DFT results

ordered Cd₀.₅Hg₀.₅O (C2/m) was studied in DFT-PBEsol, where its volume equals 16.5 Å^3/atom. In experiments on Cd0.5Hg0.5O (C2/m), the volume is 15.04 Å³/atom (diffraction).
Within PET-OMat-S+D3(BJ) (machine-learned potential), W₃S₅Te (Cm) is found to have a volume of 19.0 Å^3/atom.
Within r2SCAN+rVV10, Y2Ni2Cu3 (C2/m) is found to have a volume of 15.9 Å^3/atom.
Within WC, Ag3Cd2BiO6 (C2/m) is found to have a volume of 15.9 Å^3/atom.
β-chromium heminitride was studied in DFT-PBEsol, where its volume equals 9.3 Å^3/atom. In experiments on Cr2N (P-31m), the volume is 9.97 Å³/atom (diffraction).
Within Stillinger-Weber (force field), ordered Hg₀.₂Zn₀.₈Se₀.₄Te₀.₆ (R3m) is found to have a volume of 26.9 Å^3/atom.
Within DFT-PBEsol, TiSe₂ (titanium(IV) selenide) (Pca2₁) is found to have a volume of 19.7 Å^3/atom. Measurements on TiSe2 (P-3m1) find a volume of 21.80 Å³/atom (diffraction).
Ti₆HfIn (Amm2) was studied in DFT (r2SCAN), where its volume equals 18.4 Å^3/atom.
Ba4Ca3MgGe4 (Pm) was studied in PET-OMAD-S (machine-learned potential), where its volume equals 30.9 Å^3/atom.
NbRuN (P4/nmm) was studied in AM05, where its volume equals 11.9 Å^3/atom.
Within DFT-PBEsol, GaGeSb (R-3m) is found to have a volume of 26.7 Å^3/atom.
Within r2SCAN+rVV10, CuGaSn (R-3m) is found to have a volume of 18.7 Å^3/atom.